formula, symmetry, case, theory, remark, volume [Å³/atom], lab value
C40 NbSi2, P6422, -, rSCAN, -, 14.6, volume 14.60 Å³/atom (diffraction)
orthorhombic Ni2CuAgC8N8, No. 38, -, r2SCAN+D3(BJ), -, 15.4, -
LaAuOS, Cmme, -, DFT-r2SCAN, -, 19.5, -
AlN, F-43m, -3% biaxial strain in the (001) plane, DFT-PBEsol, -, 10.2, unstrained AlN (P63mc): volume 10.43 Å³/atom (diffraction)
rhombohedral BaPd2Au, No. 166, -, DFT-r2SCAN, -, 24.7, -
monoclinic LaScIn2N4, No. 12, -, r2SCAN+D3(BJ)-ATM, -, 13.8, -
titanium(IV) oxide(B), No. 12, uniaxial [010] strain of +1%, GFN1-xTB (tight binding), -, 10.6, unstrained TiO2 (P42/mnm): volume 10.40 Å³/atom (diffraction)
orthorhombic barium trisulfide (BaS3), No. 41, uniaxial [010] strain of +2.4%, DFT (LDA), -, 26.0, unstrained BaS3 (P21212): volume 24.16 Å³/atom (diffraction)
cubic CaZn3O4, No. 215, -, DFT-PBEsol, -, 12.9, -
ThSi2-type yttrium disilicide, -, -, PET-OMat-S (machine-learned potential), -, 19.3, YSi2 (P6/mmm): volume 17.53 Å³/atom (diffraction)
orthorhombic FeRu3Ga12, No. 38, -, HISS, -, 16.7, -
tetragonal BaSrCa2Bi2O, No. 107, -, MS2, -, 30.1, -
rhombohedral La4Sc, No. 166, pressurized to 1.5 GPa, DFT-PBEsol, -, 30.2, -
rhombohedral Sc2SiTe, No. 166, -, DFT-PBEsol, doubtful: it relaxed to a cell whose proportions differ from the given one's by over 8%, 22.2, -
orthorhombic AgCu3, No. 47, -, DFT-r2SCAN, -, 13.0, -
Hf2TiMnAl3, P6mm, +2% uniaxial strain along [11-20], optB86b-vdW, -, 16.7, -